First-principles data

compound & symmetry & case & method & remark & result & observed \\
\hline
24H-CdI2 & P3m1 & sheet, 4 layers & optB88-vdW & - & electron effective mass 0.70 m0 & - \\
TaNb & - & (010) film, about 14 Å thick ({110} on the underlying cubic axes), with Ti for the outermost Nb & LDA (VWN) & - & average DOS within approximately ±0.2 eV of the Fermi level 1.522 states/eV per atom & - \\
LaAuGe & P6$_{3}$mc, No. 186 & $\mathrm{N_{i}}^{0}$ center, 24-atom cell, from the pure elements & PBEsol & doubtful: it includes the strain energy of another functional's geometry & defect formation enthalpy ΔH$_{f}$ -1.2 eV & - \\
ThRhGa & P31m, No. 157 & - & r2SCAN+SOC & - & average DOS within approximately ±0.4 eV of the Fermi level 0.600 states/eV per atom & - \\
rock-salt ScN & Fm-3m, No. 225 & $\mathrm{O_{i}}^{0}$ center, 32-atom cell & PBE & - & largest displacement of a host atom 0.375 Å & - \\
(0001)-oriented NiSi$_{2}$ surface & P-3m1, No. 164 & 21.2 Å film & SevenNet-l3i5 (machine-learned potential) & - & surface formation energy 1.2 J m⁻² & - \\
Sn$_{3}$SSe$_{5}$ & P31m, No. 157 & sheet, 1 layer & PBE0@PBE & doubtful & ionization potential 7.1 eV & - \\
VSnO$_{4}$ & Cmmm, No. 65 & $\mathrm{Va_{O}}^{0}$ center (next to 1 Sn and 2 V), 24-atom cell & LDA & - & spin polarization P close to the Fermi level 89.21 %; net magnetic moment of the simulation cell (spin only) 5.975 Bohr magnetons; largest atomic spin magnetic moment 1.388 Bohr magnetons & - \\
CuTeBr & Fddd & sheet, 2 layers & rev-vdW-DF2 & - & E$_{vac}$ − E$_{CBM}$ 4.3 eV & - \\
(110)-oriented ordered Zr$_{0.5}$Ti$_{0.5}$Si$_{2}$ surface & C2/m, No. 12 & 7.0 Å film & PBE & - & average DOS within approximately ±0.2 eV of the Fermi level 0.450 states/eV per atom & - \\
(110)-oriented cubic K$_{2}$SiF$_{6}$ surface & Fm-3m, No. 225 & 11.4 Å film & PBE & doubtful: it includes the strain energy of another functional's geometry & surface formation energy 0.2 J m⁻² & - \\
Sc3In2N5 & Immm & (010) surface, 6.8 Å film & PBEsol & - & E$_{vac}$ − E$_{CBM}$ 2.8 eV & - \\
PdSe$_{2}$ & Pa-3, No. 205 & $\mathrm{Au_{Pd}}$ center, 1 in 8 & PBEsol & - & average DOS within approximately ±0.4 eV of the Fermi level 0.560 states/eV per atom & - \\
ordered NaAl$_{0.5}$Ga$_{0.5}$Si$_{2}$O$_{6}$ & C2 & - & MACE-MPA-0 (machine-learned potential) & - & G$_{VRH}$ 71.05 GPa; modulus of elasticity (Hill average) 177.4 GPa; maximum zone-centre vibrational frequency of the computational cell 1027 1/cm; E$_{mix}$ (ref. NaAlSi$_{2}$O$_{6}$ and NaGaSi$_{2}$O$_{6}$, both C2/c) 0.492 meV atom⁻¹; ν$_{VRH}$ 0.248; longitudinal sound velocity v$_{l}$ (polycrystalline) 7.820 km/s & - \\
B2 ScAg & Pm-3m, No. 221 & $\mathrm{v_{Ag}}^{0}$ center, 32-atom cell, Sc-rich & r2SCAN & - & defect formation enthalpy ΔH$_{f}$ 0.9 eV & - \\
(001)-oriented α-cristobalite SiO$_{2}$ surface & - & 7.1 Å film & HSE06@PBE & - & calculated lowest direct bandgap 5.442 eV & bulk SiO2 (P42/mnm): optical gap 8.75 eV (single crystal, 290 K, optical absorption threshold) \\
β-ZrNBr & - & - & LDA & - & electron effective mass 0.87 m0 & - \\
CdZnIn$_{4}$O$_{8}$ & F-43m, No. 216 & - & TASK & - & calculated widest DOS gap near the Fermi level E$_{F}$ 2.647 eV; calculated ε(lowest unoccupied) − ε(highest occupied) 2.647 eV & - \\
(11-20)-oriented TiAl surface & P-6m2, No. 187 & 8.6 Å film & PBEsol & - & average DOS within approximately ±0.2 eV of the Fermi level 0.911 states/eV per atom & - \\
GeSiO4 & C2 & - & r2SCAN & doubtful & reciprocal of the direction-averaged inverse hole effective mass 2.994 m0 & - \\
CuAl2-type CrSb2 & I4/mcm & (101) surface, 8.5 Å film & PBEsol & - & average DOS within approximately ±0.4 eV of the Fermi level 0.829 states/eV per atom; spin polarization P close to the Fermi level 21.25 %; largest atomic spin magnetic moment 2.784 Bohr magnetons & - \\
Ga$_{3}$Te$_{2}$Se & - & sheet & PBEsol & - & E$_{vac}$ − E$_{CBM}$ 3.6 eV & - \\
ZrTiSi2 & P21/m & - & PBEsol & - & E$_{f}$ -0.9 eV atom⁻¹ & - \\
BiVP2Br2 & Pm & neutral Br vacancy (2-fold site), 24-atom cell, from the pure elements & PBE+D3(BJ) & - & defect formation enthalpy ΔH$_{f}$ 1.7 eV & - \\
(100)-oriented ScIn$_{2}$N$_{3}$ surface & Cmc2$_{1}$, No. 36 & 10.7 Å film & r2SCAN & - & E$_{vac}$ − E$_{CBM}$ 4.1 eV & - \\
(110)-oriented InSb surface & - & 4.7 Å film & PBE & - & calculated bandgap 1.0 eV & bulk InSb (sphalerite, F-43m): band gap 0.17 eV (300 K, direct) \\
TiN & - & $\mathrm{v_{N}}^{0}$ center, 32-atom cell & r2SCAN & - & average DOS within approximately ±0.4 eV of the Fermi level 0.423 states/eV per atom & - \\
TiSSe & P3m1, No. 156 & $\mathrm{v_{Ti}}^{0}$ center, 27-atom cell & PBE+D3(BJ) & - & average DOS within approximately ±0.4 eV of the Fermi level 0.341 states/eV per atom & - \\
BiSb3Se2Te4 & Cm & neutral Te vacancy (site 3 of 4), 30-atom cell, from the pure elements & PET-OMat-S (machine-learned potential) & doubtful: it includes the strain energy of another functional's geometry & defect formation enthalpy ΔH$_{f}$ 1.2 eV & - \\
ScNi6C2TeS & Pm & - & PBEsol & doubtful: the cell and its end members may not have kept one structure & E$_{mix}$ (ref. ScNi$_{6}$C$_{2}$Te$_{2}$ and ScNi$_{6}$C$_{2}$S$_{2}$, both Pm) 1.673 meV atom⁻¹ & - \\
ordered Sn$_{0.2}$Si$_{0.8}$C & I-4m2, No. 119 & $\mathrm{B_{C}}$ center (site 3 of 3), 10% B & PBE & doubtful & net magnetic moment of the simulation cell (spin only) 0.490 Bohr magnetons; largest atomic spin magnetic moment 0.098 Bohr magnetons & - \\
Cd$_{7}$Ag & Fm-3m, No. 225 & - & vdW-DF-C09 & - & average DOS within approximately ±0.4 eV of the Fermi level 0.351 states/eV per atom; maximum zone-centre vibrational frequency of the computational cell 176.0 1/cm & - \\